At the DFT (r2SCAN) level, LuTaO₄ (lutetium orthotantalate) (space group Cmmm) shows a volume of 13 Å³/atom. Experimentally, LuTaO4 (P2/c) has a volume of 11.92 Å³/atom (diffraction).

At the DFT-PBEsol level, HfPtSi (space group Pnma) shows a volume of 16 Å³/atom. In experiments on it, the volume is 15.91 Å³/atom (diffraction).

At the DFT (r2SCAN) level, ThRhAl (space group P-62m) shows a volume of 21 Å³/atom.

At the DFT-PBEsol level, SiC₂ (silicon dicarbide) (space group P3̄m1) shows a volume of 9 Å³/atom.

At the DFT (LDA) level, indium orthovanadate-III shows a volume of 13 Å³/atom. Experimentally, it has a volume of 13.53 Å³/atom (diffraction).

At the SevenNet-0 (machine-learned potential) level, Zr2SiGeO8 (space group Pmmm) shows a volume of 11 Å³/atom.

According to PET-MAD-S 1.6 (machine-learned potential), rhombohedral elemental bismuth (space group R3̄m) has a volume of 37 Å³/atom. In the lab, it shows a volume of 35.39 Å³/atom (diffraction).

According to MACE-MPA-0 (machine-learned potential), Fe3CoNi3 (space group Imm2) has a volume of 11 Å³/atom.

According to MACE-MPA-0 (machine-learned potential), ordered InTe₀.₅Se₀.₅ (space group Pmn2₁) has a volume of 32 Å³/atom.

According to DFT-PBEsol, ZnTe (zinc telluride) has a volume of 28 Å³/atom. In the lab, it shows a volume of 28.08 Å³/atom (diffraction).

At the DFT-PBEsol level, ordered Hf₀.₂₅Zr₀.₇₅Ge₀.₅Si₁.₅ (space group C2) shows a volume of 16 Å³/atom.

According to PBE+D3(BJ), ordered Sr₃Al₀.₅Ga₀.₅N₃ (space group P6̄) has a volume of 19 Å³/atom.

According to DFT-PBEsol, Ga₅AlPN₅ (space group Cm) has a volume of 12 Å³/atom.

At the PET-OMat-S (machine-learned potential) level, CaY₂Se₄ (space group P2/m) shows a volume of 29 Å³/atom.

According to DFT (r2SCAN), KLaTi2O6 (space group I-42m) has a volume of 12 Å³/atom.

At the SevenNet-0 (machine-learned potential) level, ScGaAlInO6 (space group R3) shows a volume of 12 Å³/atom.